DFT results

According to r2SCAN, CaLaPd2As2 (P-3m1) has a density of states within about 0.2 eV of the Fermi energy of 0.255 states/eV per atom. According to SCAN, CoNi$_{2}$Si$_{5}$W (Imm2) has a density of states within about 0.2 eV of the Fermi energy of 0.474 states/eV per atom. According to HSE03+SOC, As$_{2}$AuSi$_{4}$ (C2/m) has a density of states within about 0.2 eV of the Fermi energy of 0.257 states/eV per atom. According to PBEsol, C$_{2}$CoPu (Amm2) has a density of states within about 0.2 eV of the Fermi energy of 1.765 states/eV per atom, an average v$_{F}$ of 0.815 10⁵ m/s, a spin polarization near the Fermi level of 87.34 % and a largest local magnetic moment (spin contribution) of 4.341 μ_B. According to HSE06, Nb7Sn (I4/mmm) has a density of states within about 0.2 eV of the Fermi energy of 0.949 states/eV per atom, a shear modulus (VRH average) of 38.34 GPa, a Hill-averaged Young's modulus of 107.1 GPa, a C$_{11}$ of 239.2 GPa, a C$_{12}$ of 138.4 GPa and a C$_{13}$ of 139.9 GPa. At the WC level, AlNiRu$_{6}$ (P4/mmm) shows a density of states within about 0.2 eV of the Fermi energy of 1.263 states/eV per atom. At the SOGGA11 level, Al$_{3}$CoTi$_{4}$ (Cm) ((001) plane strained biaxially by -0.5%) shows a density of states within about 0.2 eV of the Fermi energy of 0.984 states/eV per atom. According to HSE06, Ru$_{2}$Sb$_{3}$ (R$\bar{3}$c) has a density of states within about 0.2 eV of the Fermi energy of 0.494 states/eV per atom. At the BEEF-vdW level, V2Ir5Mn (Amm2) (on the lattice of Ta2Ir5Mn) shows a density of states within about 0.2 eV of the Fermi energy of 0.777 states/eV per atom, a spin polarization near the Fermi level of -21.80 % and a largest local magnetic moment (spin contribution) of 2.944 μ_B. According to PBEsol, CoCuTa$_{2}$ (I4/mmm) has a density of states within about 0.2 eV of the Fermi energy of 0.861 states/eV per atom, a shear modulus (VRH average) of 57.72 GPa, a Hill-averaged Young's modulus of 158.8 GPa, a C$_{11}$ of 243.4 GPa, a C$_{12}$ of 221.9 GPa and a C$_{13}$ of 171.8 GPa. At the HSE06 level, CuNb$_{3}$ (Pm$\bar{3}$n) (in the unit cell of Nb$_{3}$Au) shows a density of states within about 0.2 eV of the Fermi energy of 1.216 states/eV per atom, a Poisson's ratio (Hill) of 0.381, a longitudinal acoustic velocity (polycrystalline average) of 4.771 km/s, a shear sound speed (polycrystalline) of 2.094 km/s and a Debye characteristic temperature from elastic data of 270.6 K. At the HSE06 level, Co$_{2}$Cu$_{3}$Pd$_{2}$ (Imm2) shows a density of states within about 0.2 eV of the Fermi energy of 0.284 states/eV per atom, a spin polarization near the Fermi level of -29.46 % and a largest local magnetic moment (spin contribution) of 2.413 μ_B. According to MS1, NaAc2RuSe6 (Fm-3m) (remark: not the ground state; doubtful) has a density of states within about 0.2 eV of the Fermi energy of 0.626 states/eV per atom and a spin polarization near the Fermi level of -50.98 %. According to r2SCAN, Nb2RuMo (P4/mmm) has a density of states within about 0.2 eV of the Fermi energy of 0.421 states/eV per atom, an average v$_{F}$ of 4.215 10⁵ m/s, a Poisson's ratio (Hill) of 0.319, a longitudinal acoustic velocity (polycrystalline average) of 6.163 km/s, a shear sound speed (polycrystalline) of 3.180 km/s and a Debye characteristic temperature from elastic data of 418.6 K. At the HSE06 level, C$_{4}$CoFeMn$_{2}$ (I$\bar{4}$) shows a density of states within about 0.2 eV of the Fermi energy of 0.247 states/eV per atom, a spin polarization near the Fermi level of 20.01 % and a largest local magnetic moment (spin contribution) of 2.880 μ_B. According to HISS, IrLaSn$_{2}$ (Cmcm) has a density of states within about 0.2 eV of the Fermi energy of 0.341 states/eV per atom. At the LDA level, AgAu$_{2}$Sn$_{4}$ (R$\bar{3}$m) (external pressure of 6 GPa) shows a density of states within about 0.2 eV of the Fermi energy of 0.382 states/eV per atom. At the r2SCAN level, Co$_{5}$NbNiTi (Pmm2) (in the unit cell of TiNbCo$_{5}$Al) (remark: doubtful: the cells may be in different spin or electronic states, so their differences needn't come from the stated change) shows a density of states within about 0.2 eV of the Fermi energy of 0.449 states/eV per atom. According to r2SCAN+rVV10, TaNb2Cr2N5 (Imm2) (at 10 GPa) has a density of states within about 0.2 eV of the Fermi energy of 0.391 states/eV per atom, a spin polarization near the Fermi level of 0.43 % and a largest local magnetic moment (spin contribution) of 2.489 μ_B. According to PBEsol, CoFe$_{3}$Ni$_{4}$ (Cmm2) has a density of states within about 0.2 eV of the Fermi energy of 0.844 states/eV per atom, a spin polarization near the Fermi level of -57.24 % and a largest local magnetic moment (spin contribution) of 2.581 μ_B. In the lab, BFe2 (tetragonal CuAl2-type, I4/mcm) at ambient pressure shows an ordered moment of 1.9 μB (for Fe). At the rSCAN level, BFe$_{2}$ (I4/mcm) (external pressure of 3 GPa) shows a density of states within about 0.2 eV of the Fermi energy of 0.441 states/eV per atom, a spin polarization near the Fermi level of -56.22 % and a largest local magnetic moment (spin contribution) of 2.468 μ_B. Experiment gives unstrained Ni (fcc, Fm-3m) an ordered moment of 0.6 μB (for Ni, 0 K, neutron diffraction). According to BLYP, γ-Ni (-0.75% [111] uniaxial strain) has a density of states within about 0.2 eV of the Fermi energy of 1.671 states/eV per atom, an average v$_{F}$ of 2.787 10⁵ m/s, a spin polarization near the Fermi level of -80.38 % and a largest local magnetic moment (spin contribution) of 0.618 μ_B. According to PBEsol, TiPtIn (P-62m) has a density of states within about 0.2 eV of the Fermi energy of 0.614 states/eV per atom, a spin polarization near the Fermi level of 5.77 % and a largest local magnetic moment (spin contribution) of 0.231 μ_B. At the HISS level, CoGdPb$_{5}$ (P4/mmm) (+2% (001) biaxial strain, out-of-plane dimension fixed) shows a density of states within about 0.2 eV of the Fermi energy of 0.408 states/eV per atom and a largest local magnetic moment (spin contribution) of 7.209 μ_B. According to r2SCAN, Co$_{2}$Fe$_{3}$Pd$_{2}$ (I4mm) has a density of states within about 0.2 eV of the Fermi energy of 0.499 states/eV per atom, a spin polarization near the Fermi level of -54.60 % and a largest local magnetic moment (spin contribution) of 3.106 μ_B. According to PBEsol, B$_{2}$Ni$_{3}$ (Imma) has a density of states within about 0.2 eV of the Fermi energy of 0.375 states/eV per atom. According to r2SCAN, BaIrLa$_{2}$ (R$\bar{3}$m) ((0001) plane strained biaxially by +0.5%) has a density of states within about 0.2 eV of the Fermi energy of 0.871 states/eV per atom, a strain energy of 0.346 meV atom⁻¹ and a mean in-plane normal stress in the tension-positive convention of 0.301 GPa. According to PBEsol, AgAl$_{4}$Co$_{3}$ (P4/mmm) has a density of states within about 0.2 eV of the Fermi energy of 0.495 states/eV per atom. According to r2SCAN+rVV10, CoNb$_{3}$ (P4/mmm) has a density of states within about 0.2 eV of the Fermi energy of 0.707 states/eV per atom, an average v$_{F}$ of 4.967 10⁵ m/s, a spin polarization near the Fermi level of 24.07 % and a largest local magnetic moment (spin contribution) of 1.571 μ_B. At the HSE03 level, Pd7Sn3 (C2/m) (+2% biaxial strain in the (001) plane) shows a density of states within about 0.2 eV of the Fermi energy of 0.341 states/eV per atom, a strain energy of 7.741 meV atom⁻¹ and a mean in-plane normal stress in the tension-positive convention of 3.215 GPa. At the PBEsol level, Rh2Ag (P-3m1) shows a density of states within about 0.2 eV of the Fermi energy of 1.176 states/eV per atom and an average v$_{F}$ of 3.656 10⁵ m/s. At the HLE17 level, IrSn$_{2}$ (Fm$\bar{3}$m) (+1.6% (001) biaxial strain, out-of-plane dimension fixed) shows a density of states within about 0.2 eV of the Fermi energy of 0.417 states/eV per atom and an average v$_{F}$ of 7.785 10⁵ m/s.